Calculated properties

Formula & Symmetry & System & Method & Remark & Result & lab value \\
\hline
monoclinic Sc$_5$Pd$_4$Si$_6$ & C2/m & Ti incorporated on the Sc sublattice (TiSc) (12-fold site), 1-in-10 replacement & r2SCAN & - & lattice constant a 13.72 Å; lattice constant b 9.473 Å; lattice constant c 3.955 Å; mean distance from the doped site to its 12 nearest neighbours 2.863 Å; change in volume per atom -1.207 % & - \\
trigonal Sn$_3$As$_2$Se$_6$ & P$\bar{3}$ & neutral As on the Sn site (AsSn) (8-fold site), 33-atom simulation cell, with respect to the elemental phases & LDA & doubtful: it includes the strain energy of another functional's geometry & formation energy 1.9 eV & - \\
Ru5RhPt2 & P3m1 & (11-20) surface, 4.1 Å film & HSE06 & - & work function 4.7 eV & - \\
orthorhombic Li$_2$Tl & Cmcm & Pb incorporated on the Tl sublattice (PbTl), 1-in-12 replacement & r2SCAN+rVV10 & - & density of states within about 0.4 eV of the Fermi level 0.262 states/eV per atom & - \\
monoclinic Y$_4$SnPTe$_2$ & P2/m & neutral P vacancy (VP), 32-atom simulation cell, with respect to the elemental phases & PBEsol & - & formation energy 4.1 eV & - \\
monoclinic Cd$_3$AsI$_3$ & Pm & Sn incorporated on the As sublattice (SnAs), 1-in-4 replacement & DD-r2SCANH & doubtful & calculated widest gap near the Fermi level 0.925 eV & - \\
Ca3Hf2SnN6 & C2/m & - & PBEsol & - & formation energy -1.3 eV per atom & - \\
Ti4Zn & I4/mmm & neutral Ti vacancy (next to 12 Ti), 25-atom cell, Ti-rich & PBEsol & - & formation energy 2.3 eV & - \\
FeSi-type RuSi & - & Ti incorporated on the Ru sublattice (TiRu), 1-in-16 replacement & SCAN+rVV10 & doubtful: the moment doesn't fit the electron count, so bands are partly filled on this k-mesh & net spin moment of the cell 1.408 μB; largest spin moment on one atom 0.259 μB & - \\
orthorhombic Ta$_2$W & Cmcm & - & r2SCAN+SOC & - & density of states within about 0.2 eV of the Fermi level 0.823 states/eV per atom & - \\
orthorhombic Ba$_4$Cu$_3$AuAs$_4$ & Imm2 & - & r2SCAN & - & density of states within about 0.4 eV of the Fermi level 0.130 states/eV per atom; energy of mixing from BaCuAs and BaAuAs in the P63/mmc structure 4.746 meV/atom & - \\
orthorhombic TiMo$_3$S$_6$Se$_2$ & Pmm2 & neutral Mo on the Ti site (MoTi), 48-atom simulation cell, with respect to the elemental phases & r2SCAN & doubtful: it includes the strain energy of another functional's geometry & formation energy 0.7 eV & - \\
Sc5Au4In & P4/mmm & (101) surface, 9.9 Å film & r2SCAN & - & calculated band gap 0.0 eV & - \\
monoclinic Zn$_3$Ta$_2$O$_8$ & C2/c & Ca incorporated on the Zn sublattice (CaZn) (site 2 of 2), 1-in-6 replacement & PBEsol & - & calculated widest gap near the Fermi level 3.512 eV; calculated gap between filled and empty levels 3.512 eV & undoped Zn3Ta2O8 (C2/c): band gap 4.5 eV (powder, UV-Vis diffuse reflectance) \\
hexagonal VW$_5$N$_6$ & P$\bar{6}$m2 & neutral W vacancy (Vac$_{W}$) (site 3 of 3), 48-atom simulation cell, with respect to the elemental phases & SCAN+rVV10 & doubtful: it includes the strain energy of another functional's geometry & formation energy -1.3 eV & - \\
monoclinic Cd$_2$SnPbAs$_2$Sb$_2$ & C2 & - & PET-MAD-S 1.6 (machine-learned potential) & - & formation energy -0.1 eV per atom & - \\
V5RuSi2 & P-4m2 & Ge substituting for Si, 1 in 8 & HSE06 & - & substitution energy 0.6 eV & - \\
tetragonal TaPd$_5$Al$_4$ & P4/mmm & (101) facet, film thickness 11.6 Å & PBEsol & - & surface energy 2.0 J/m² & - \\
monoclinic Cs$_2$NiP$_2$S$_6$ & P2$_1$/c & Rb incorporated on the Cs sublattice (RbCs), 1-in-8 replacement & r2SCAN & - & lattice constant a 5.952 Å; lattice constant b 12.81 Å; lattice constant c 9.445 Å; mean distance from the doped site to its 17 nearest neighbours 3.913 Å; change in volume per atom -0.851 % & - \\
D022 NbAl$_3$ & - & Na incorporated on the Al sublattice (NaAl) (site 2 of 2), 6.67% Na-doped & r2SCAN & - & density of states within about 0.4 eV of the Fermi level 0.348 states/eV per atom & - \\
rhombohedral Mg$_2$SeTe & R3m & S incorporated on the Se sublattice (SSe), 1-in-16 replacement & GW (G0W0 from r2SCAN) & - & calculated widest gap near the Fermi level 3.129 eV; calculated gap between filled and empty levels 3.129 eV & - \\
rhombohedral BaCu$_3$S$_3$ & R$\bar{3}$ & - & r2SCAN & - & lattice constant a 6.704 Å; lattice constant c 22.08 Å & - \\
half-Heusler TiNiGe & F-43m & (110) surface, 7.9 Å film & r2SCAN+rVV10 & - & electron affinity 4.1 eV & - \\
triclinic Ir$_2$IBr$_5$ & P1 & - & r2SCAN+rVV10 & - & electron effective mass 0.97 electron masses & - \\